DFT results

Crystal  Space group  Method  Result  expt.
Cs2SnGeS4  P21/c  hybrid DFT (HSE06)  calculated direct band gap 3.52 eV  -
MoTeF12  P21/m  hybrid DFT (HSE06)  calculated direct band gap 6.00 eV  -
Li8Sr3Ca3Si4N12  P1  hybrid DFT (HSE06)  calculated direct band gap 3.97 eV; bandgap calculated with spin–orbit coupling (SOC) 3.87 eV  -
KNbO3  Amm2  hybrid DFT (HSE06)  calculated direct band gap 4.36 eV; bandgap calculated with spin–orbit coupling (SOC) 3.42 eV  -
RbBiS2  R-3m  hybrid DFT (HSE06)  calculated direct band gap 2.45 eV; bandgap calculated with spin–orbit coupling (SOC) 1.49 eV  band gap 1.36 eV (300 K, thermal gap)
Sr₄LaAsSe₄  No. 84  hybrid DFT (HSE06)  calculated direct band gap 1.29 eV; bandgap calculated with spin–orbit coupling (SOC) 1.26 eV  -
CsSc₃Nb₂W₂O₁₆  No. 13  hybrid DFT (HSE06)  calculated direct band gap 4.92 eV; bandgap calculated with spin–orbit coupling (SOC) 4.89 eV; ρ 5.78 g/cm3; signed distance to the hull of all other phases (positive above) 41 meV atom⁻¹  -
CuAlSi₂P₄  No. 111  hybrid DFT (HSE06)  calculated direct band gap 1.22 eV  -